Computed values

LiNbO3-type ZnSnO3, +0.75% biaxial strain parallel to (11-20) by HSE (remark: doubtful) → harmonic mean of the directional hole effective masses 2.334 m_e
Sc4TiMnPt6 (P-3m1) by r²SCAN → volume 17.3 A^3/atom
LaFe2Pb (P63/mmc, No. 194) by LDA → lowest optical-branch frequency at the BZ center (negative for an imaginary mode) -34.33 1/cm
RbKNaCuF6 (F-43m, No. 216) by SevenNet-0 (machine-learned potential) → volume 15.2 A^3/atom
Mg2ScN (R-3m) by BEEF-vdW (remark: without LO-TO splitting) → top zone-centre optical mode 466 1/cm
CaPt4O8 (R-3m) by GGA-PBEsol → volume 14.4 A^3/atom
C8H32N4O16P4 (I-4, No. 82), external pressure of 2 GPa by DD-r2SCANH → theoretical electronic band gap 10.15 eV
InB3N2P2, nanosheet by HSE (remark: doubtful) → E_vac − E_CBM 3.64 eV
ScBiS3 (R3c, No. 161), +1% biaxial strain parallel to (0001) by SCAN+rVV10 → harmonic mean of the directional hole effective masses 1.006 m_e
ordered PbSe0.6Te0.4 (C2/m, No. 12), external pressure of 1.5 GPa by GGA-PBEsol (remark: doubtful: the gap is so narrow that the bands may be inverted) → electron effective mass m* 0.11 m_e
ThZrTiO6 (Cm, No. 8), ε_[100] = -1.6%, uniaxial by HSE → theoretical electronic band gap 5.03 eV
ramsdellite-type TiO2 by r²SCAN → harmonic mean of the directional hole effective masses 1.944 m_e [observed: TiO2 (anatase, I41/amd): hole mass = 0.8 m_e (298 K)]
BS (P63/mmc, No. 194) by RPA@r2SCAN → E − E(R-3m) 1439 meV per atom
NaLi2MoF6 (R-3, No. 148) by WC → net magnetization 0.30 μB/atom
Ga2BN3 (Imm2), at 10 GPa by WC (remark: without LO-TO splitting) → top zone-centre optical mode 971 1/cm
Na2Sb2TeSe3 (P1) by PET-OMat-S+D3(BJ) (machine-learned potential) (remark: without LO-TO splitting) → top zone-centre optical mode 211 1/cm
TiTa (Pmmn, No. 59), keeping the TiMo lattice by r²SCAN → density of electronic states g(E) within roughly 0.2 eV on either side of the Fermi level 1.319 states/eV per atom, Voigt–Reuss–Hill shear modulus 42.89 GPa, modulus of elasticity (Hill average) 120.2 GPa, polycrystalline Poisson's ratio ν (Hill average) 0.402, polycrystalline longitudinal elastic wave velocity vl 4.703 km/s, polycrystalline transverse sound velocity 1.906 km/s
Cs3KRb2O6 (Imm2, No. 44) by r2SCAN+D4 → electron effective mass m* 0.65 m_e
CaCu4In2Sn (R-3m, No. 166) by PET-OMat-S (machine-learned potential) → C44 3.80 GPa, polycrystalline Poisson's ratio ν (Hill average) 0.408, polycrystalline longitudinal elastic wave velocity vl 3.170 km/s, polycrystalline transverse sound velocity 1.250 km/s, elastic-constant Debye temperature TD 155.9 K
B6P5As (Cm, No. 8), sheared by +2.25% between the [001] and [010] axes by PET-MAD-S 1.6 (machine-learned potential) → energy difference ΔE with respect to the unstrained lattice 2.882 meV per atom, τ 3.468 GPa
Zr3MoSe6 (R-3, No. 148) by r²SCAN → net magnetization 0.17 μB/atom
MnFe3PtCo (Pmm2, No. 25) by RPA@PBEsol (remark: doubtful: it includes the strain energy of another functional's geometry) → formation enthalpy -0.03 eV per atom
Zr2CdN (Cmcm, No. 63) by MACE-MPA-0 (machine-learned potential) → volume 17.2 A^3/atom
Zr2SnB (R-3m, No. 166) by GGA-PBEsol → density of electronic states g(E) within roughly 0.2 eV on either side of the Fermi level 0.308 states/eV per atom
Mn2Fe5Al (I4/mmm, No. 139) by PBEsol+SOC → net magnetization 1.20 μB/atom
Rb3SbF6 (R3, No. 146), +2% biaxial strain parallel to (0001) by PBEsol+D3(BJ) (remark: doubtful) → electron effective mass m* 2.15 m_e
TiAg2Al (Fm-3m, No. 225) by HSEsol → incompressibility 135 GPa
ordered HgS0.125Se0.875 (P3m1, No. 156) by r²SCAN → density 7.763 g/cm3, mean NN distance 2.660 Å, a-axis length 4.355 Å, c-axis length 28.51 Å, mean Hg-site bond distance (CN = 4) 2.669 Å
KLiCd3O4 (Cm) by r²SCAN → formation enthalpy -1.41 eV per atom
SrAgAl3Ga3 (P4mm), -1.5% biaxial strain in the (100) plane, other dimensions held by GGA-PBEsol → density of electronic states g(E) within roughly 0.2 eV on either side of the Fermi level 0.244 states/eV per atom, energy difference ΔE with respect to the unstrained lattice 4.648 meV per atom, average of the two in-plane principal stresses (tension taken as positive) -2.606 GPa
RhAuCu4 (Pmmm) by r²SCAN → a-axis length 2.763 Å, lattice constant b 3.390 Å, c-axis length 8.325 Å, density 11.80 g/cm3, mean NN distance 2.558 Å, shortest bond length from Au to its first coordination sphere 2.670 Å
L10 NiPt, +2.4% biaxial (100) strain at constant perpendicular cell length by r2SCAN-L → density of electronic states g(E) within roughly 0.2 eV on either side of the Fermi level 1.232 states/eV per atom, mean carrier speed at the Fermi energy 3.505 10⁵ m/s, electron spin polarization in an energy window around EF -63.53 %, highest spin moment of any atom 0.833 μB, energy difference ΔE with respect to the unstrained lattice 21.52 meV per atom, average of the two in-plane principal stresses (tension taken as positive) 10.09 GPa [observed: unstrained Ni0.5Pt0.5 (alloy, Fm-3m): ordered moment = 0.28 μB (for Ni, magnetic diffuse neutron scattering)]